Simulation summary

formula; space group; system; experimental value; theory; remark; result
wolframite-type scandium orthoniobate; -; -; band gap = 4.8 eV (monoclinic wolframite-type, powder, UV-vis diffuse reflectance); DFT-HSE06; -; calculated band-gap energy 5.21 eV
Na2GeSe3; P2_1/c, #14; arsenic on the selenium site (AsSe) (site 2 of 3), substituted fraction x = 1/24; -; DFT (LDA); -; "total magnetic moment per cell 1 μ_B; largest atomic spin magnetic moment 0.634 μ_B"
Ti2VCN2; I4/mmm; (001) surface, 12.7 Å film; -; DFT-r2SCAN; -; DOS near E_F (about ±0.2 eV) 0.435 states/eV per atom
Al2Zn13; R-3m, #166; neutral aluminum-on-zinc antisite (AlZn) (9-fold site), supercell size: 30 atoms; -; DFT-r2SCAN; -; DOS near E_F (about ±0.4 eV) 0.251 states/eV per atom
ordered LaAlSi0.5Ge0.5O5; C2, #5; -; -; SevenNet-l3i5+D3(BJ) (machine-learned potential); doubtful: the cell and its end members may not have kept one structure; ΔH_mix relative to LaAlGeO5 (C2/c) and LaAlSiO5 (C2/c) 3.806 meV atom⁻¹
AlBN2; P-4m2, #115; neutral boron self-interstitial (B(i)), 32-atom supercell, referenced to the pure elements; -; DFT-r2SCAN; -; formation energy E_f 7.15 eV
TaZn3; P63/mmc; -; -; DFT-PBEsol; -; DOS near E_F (about ±0.4 eV) 0.345 states/eV per atom
ordered In0.8Ga0.2P0.6As0.4 (100); Imm2, #44; 8.3 Å thin film; -; HSEsol; -; E_vac − E_VBM 5.58 eV
InBi2S4I; C2/m, #12; arsenic on the sulfur site (AsS) (next to 1 Bi and 2 In), substituted fraction x = 1/24; -; r2SCAN+rVV10; -; "calculated largest spacing between adjacent energy levels near the Fermi level 0.971 eV; calculated E_gap (HOMO-LUMO) 0.379 eV"
Co2Cr (001); Cmcm, #63; 5.9 Å thin film; -; DFT-PBEsol; doubtful; WF 5.07 eV
Ga4AlMn3Co8; Pm-3m, #221; -; -; DFT-PBEsol; -; "DOS near E_F (about ±0.4 eV) 0.702 states/eV per atom; degree of spin polarisation around E_F 54.09 %; arithmetic mean of the Voigt and Reuss shear moduli 86.78 GPa; aggregate Young's modulus Y (VRH) 229.0 GPa; Γ-point frequency of the computational cell's topmost phonon branch 349.5 1/cm; largest atomic spin magnetic moment 2.683 μ_B"
Ga2YLaO6; R32, #155; -; -; DFT-PBEsol; doubtful: the cell and its end members may not have kept one structure; ΔH_mix relative to LaGaO3 (R-3c) and YGaO3 (R-3c) 9.785 meV atom⁻¹
La2CrNiO6; R-3; -; -; DFT-PBEsol; -; "DOS near E_F (about ±0.4 eV) 0.430 states/eV per atom; degree of spin polarisation around E_F 90.94 %; largest atomic spin magnetic moment 2.076 μ_B; ΔH_mix relative to LaNiO3 (R-3c) and LaCrO3 (R-3c) -6.452 meV atom⁻¹"
ZnAg2La; -; film, in (11-20) orientation,, with a thickness of about 11 Å, orientation given in the ordered crystal's own axes; -; DFT-r2SCAN; -; WF 3.59 eV
Pd2BiO4; P-1; Sn substituting for Bi, 1 in 4; -; r2SCAN+SOC; doubtful: it includes the strain energy of another functional's geometry; substitution energy E_sub -0.14 eV
Sr2Au3Al6; P-62m; (10-10) surface, 6.9 Å film; -; SG4; doubtful: it includes the strain energy of another functional's geometry; E_surf 1.06 J/m²
elemental silicon (100); C2/m, #12; 12.0 Å film with H-terminated surfaces; -; DFT-HSE06; -; electron affinity χ 3.47 eV
Ca4Ir; I41/amd; -; -; DFT-PBEsol; -; formation energy from the elements -0.23 eV/atom
Ti3Se4; P63/m; Ag substituting for Ti, 1 in 12; -; DFT-PBEsol; -; substitution energy E_sub 3.27 eV
TaTi2O6; P-31m; (11-20) surface, 9.9 Å film; -; SevenNet-0 (machine-learned potential); -; E_surf 0.81 J/m²
AuCa2N (110); Cmcm, #63; 6.8 Å thin film; -; r2SCAN+D4; -; calculated band-gap energy 0.26 eV
AlGaPd; I4mm, #107; zinc on the gallium site (ZnGa), substituted fraction x = 1/9; -; PET-MAD-S 1.6 (machine-learned potential); -; substitution energy E_sub -0.33 eV
Ta2NbW5; I4/mmm; -; -; DFT-PBEsol; -; K_0 277 GPa
RhMnTe (110); F-43m, #216; 8.6 Å thin film; -; DFT-r2SCAN; doubtful: it includes the strain energy of another functional's geometry; E_surf 0.92 J/m²
ordered HgSe0.5Te0.5 (100); Pmn2_1, #31; 6.7 Å thin film; -; DFT (LDA); -; electron affinity χ 4.68 eV
Ga5NP3As (11-20); R3m, #160; 3.8 Å thin film; -; DFT (LDA); -; calculated minimum direct energy gap 2.160 eV
VTa2TiSi8; C2, #5; neutral silicon vacancy (Vac(Si)) (next to 2 Si, 4 Ta and 2 V), supercell size: 36 atoms; -; r2SCAN+rVV10; -; "DOS near E_F (about ±0.4 eV) 0.374 states/eV per atom; degree of spin polarisation around E_F 4.31 %; total magnetic moment per cell 1.416 μ_B; largest atomic spin magnetic moment 0.574 μ_B"
PbLu2Cl2; R-3m, #166; 2D form, 1 monolayer; -; vdW-DF-cx; -; DOS near E_F (about ±0.2 eV) 0.199 states/eV per atom
Ag3Ti2 (100); P4/nmm, #129; 10.0 Å thin film; -; DFT-HSE06; -; WF 3.59 eV
TiMo2NbTe8; Pmm2; -; -; rev-vdW-DF2; -; DOS near E_F (about ±0.4 eV) 0.689 states/eV per atom
Ni7Zr4Ge6; Im-3m, #229; gallium on the germanium site (GaGe), substituted fraction x = 1/12; -; DFT-HSE06; doubtful: it includes the strain energy of another functional's geometry; substitution energy E_sub 0.20 eV
OsSbTe; P2_1/c, #14; -; -; DFT-r2SCAN; -; volume per atom 22.5 Å³ per atom